{"formula": "ordered Na2S0.5Se0.5", "sg": "Amm2, no. 38", "case": "at the lattice parameters of Ag4SSe", "xc": "r²SCAN", "mean electron mass [electron masses]": 0.25}
{"formula": "ordered Ge0.5Si0.5C", "sg": "P-6m2, no. 187", "case": "-1% uniaxial deformation along [0001]", "xc": "PBE+D3(BJ)", "remark": "without LO-TO splitting", "top optical phonon [cm⁻¹]": 922}
{"formula": "chalcopyrite CuGaSe2", "sg": "I-42d", "case": "-0.75% biaxial strain in the (001) plane", "xc": "DFT-LDA", "calculated smallest direct gap [eV]": 0.198, "lab value": "unstrained CuGaSe2 (chalcopyrite, I-42d): band gap 1.68 eV (300 K)"}
{"formula": "WNbGeSi3", "sg": "Amm2, no. 38", "case": "under biaxial strain of +3.6% in the (100) plane, other dimensions fixed", "xc": "PET-OMat-S (machine-learned potential)", "energy relative to the unstrained cell [meV/atom]": 52.17, "mean in-plane stress, positive in tension [GPa]": 14.24}
{"formula": "FeRuS4", "sg": "P2/m, no. 10", "xc": "HSE", "calculated band gap [eV]": 1.82}
{"formula": "BiRbK2Br6", "sg": "Fm-3m, no. 225", "xc": "r²SCAN", "density [g/cm³]": 3.210, "mean distance to the nearest neighbour [Å]": 3.164, "lattice constant a [Å]": 12.08, "mean distance from the Br site to its 2 nearest neighbours [Å]": 3.020}
{"formula": "Mg6CdFeO8", "sg": "P4/mmm", "case": "+0.5% biaxial strain in the (001) plane", "xc": "GGA-PBE", "net moment [μB per atom]": 0.25}
{"formula": "Hf4AuCu", "sg": "C2/m", "case": "-1% biaxial strain in the (001) plane", "xc": "MACE-MPA-0 (machine-learned potential)", "volume [Å³ per atom]": 19.4}
{"formula": "InCuAgPt", "sg": "Pmmm, no. 47", "xc": "PET-OMat-S (machine-learned potential)", "energy of formation [eV per atom]": -0.17}
{"formula": "Na6S5O", "sg": "P31m", "case": "-1.5% biaxial strain in the (0001) plane, other dimensions held", "xc": "HSE06@PBE", "calculated smallest direct gap [eV]": 2.541}
{"formula": "AlGaO3", "sg": "Cm, no. 8", "case": "under uniaxial strain of +4.5% in the [100] direction, other dimensions fixed", "xc": "GGA-PBE", "energy relative to the unstrained cell [meV/atom]": 13.63, "uniaxial stress, positive in tension [GPa]": 9.344}
{"formula": "Al5In", "sg": "P2/m, no. 10", "case": "at the lattice parameters of CdAl5", "xc": "PBE+D3", "calculated band gap [eV]": 0.00}
{"formula": "AlTaO4", "sg": "C2/m", "xc": "WC", "remark": "doubtful: it includes the strain energy of another functional's geometry", "energy of formation [eV per atom]": -2.98}
{"formula": "ScNbSi2", "sg": "Pmn21", "case": "+2.4% biaxial strain in the (010) plane", "xc": "GGA-PBEsol", "lowest optical phonon at the zone centre (negative if imaginary) [cm⁻¹]": 145.8}
{"formula": "Ni3SSe2", "sg": "P3m1", "xc": "GGA-PBE", "energy of formation [eV per atom]": -0.23}
{"formula": "BiSb", "sg": "F-43m", "xc": "RPBE", "remark": "doubtful: it includes the strain energy of another functional's geometry", "energy relative to the P2/m structure [meV/atom]": 188.8}
{"formula": "AgRbO", "sg": "I4/mmm, no. 139", "case": "initial structure: I-4m2", "xc": "r²SCAN+D3(BJ)", "remark": "doubtful: it includes the strain energy of another functional's geometry", "energy relative to the I4/mmm structure [meV/atom]": 0.01}
{"formula": "zincblende Si0.5Ge0.5", "sg": "F-43m, no. 216", "xc": "MS2", "remark": "without LO-TO splitting", "top optical phonon [cm⁻¹]": 429, "lab value": "Si0.5Ge0.5 (diamond-type random alloy, Fd-3m): highest zone-centre phonon 490 cm⁻¹ (film, 300 K, Raman scattering)"}
{"formula": "CdSnO3", "sg": "R32", "case": "+1.5% biaxial strain in the (0001) plane", "xc": "GGA-PBEsol", "lattice constant a [Å]": 5.650, "lattice constant c [Å]": 14.19, "density [g/cm³]": 7.090, "mean distance to the nearest neighbour [Å]": 2.122, "shortest distance from Cd to its first shell of neighbours [Å]": 2.208, "longest distance from Cd to its first shell of neighbours [Å]": 2.487, "lab value": "unstrained CdSnO3 (perovskite type, Pnma): density 7.615 g/cm³ (X-ray cell volume)"}
{"formula": "In3Al2As5", "sg": "Imm2", "xc": "HSEsol", "calculated band gap [eV]": 1.20}
{"formula": "Al2GaLuO6", "sg": "Cm, no. 8", "xc": "GGA-PBEsol", "remark": "doubtful", "hole mass (harmonic mean over directions) [m_e]": 2.414}
{"formula": "hcp magnesium metal", "sg": "P63/mmc, no. 194", "case": "under biaxial strain of +3% in the (10-10) plane, other dimensions fixed", "xc": "GGA-PBE", "remark": "without LO-TO splitting", "top optical phonon [cm⁻¹]": 234, "lab value": "unstrained Mg (hcp, P63/mmc): highest zone-centre phonon 7.23 THz (290 K, Γ3+ mode, from force-constant fit to measured phonon data)"}
{"formula": "PbSnO2", "case": "sheet, +2% uniaxial strain in its plane, at right angles to a shortest lattice vector, other dimensions held", "xc": "optB88-vdW", "electron affinity [eV]": 2.56}
{"formula": "In3GaTeSe3", "sg": "Cm", "xc": "HSE06@PBE", "calculated smallest direct gap [eV]": 0.877}
{"formula": "AlInPAs", "sg": "P3m1, no. 156", "case": "under biaxial strain of +1% in the (0001) plane, other dimensions fixed", "xc": "SevenNet-0+D3(BJ) (machine-learned potential)", "lowest optical phonon at the zone centre (negative if imaginary) [cm⁻¹]": 64.74}
{"formula": "BiNi2Sb", "sg": "P-6m2, no. 187", "xc": "GGA-PBEsol", "energy of formation [eV per atom]": -0.18}
{"formula": "Yb (ytterbium)", "sg": "P63/mmc, no. 194", "xc": "GGA-PBE", "remark": "doubtful", "density [g/cm³]": 8.399, "mean distance to the nearest neighbour [Å]": 3.638, "lattice constant a [Å]": 3.638, "lattice constant c [Å]": 5.970, "shortest distance from Yb to another atom [Å]": 3.638, "lab value": "Yb (fcc, Fm-3m): density 6.966 g/cm³ (293 K, X-ray)"}
{"formula": "Ga3Au", "sg": "Amm2, no. 38", "case": "(001) in-plane biaxial strain of +1.5%", "xc": "r²SCAN", "density of states within about 0.2 eV of the Fermi level [states/eV per atom]": 0.345}
{"formula": "GeSi5", "sg": "I-4m2", "case": "-1.5% biaxial strain in the (001) plane", "xc": "GGA-PBE", "energy relative to the unstrained cell [meV/atom]": 4.886, "mean in-plane stress, positive in tension [GPa]": -2.518}
{"formula": "MoTaS2Se2", "sg": "P-6m2, no. 187", "xc": "rev-vdW-DF2", "remark": "without LO-TO splitting", "top optical phonon [cm⁻¹]": 391}
{"formula": "AlB2-type MgB2", "sg": "P6/mmm", "xc": "GGA-PBE", "density of states within about 0.2 eV of the Fermi level [states/eV per atom]": 0.235, "mean Fermi velocity [10⁵ m/s]": 8.337}
{"formula": "Nb2Hf3N5", "sg": "R-3m, no. 166", "case": "at 3 gigapascals", "xc": "SCAN", "density of states within about 0.2 eV of the Fermi level [states/eV per atom]": 0.331}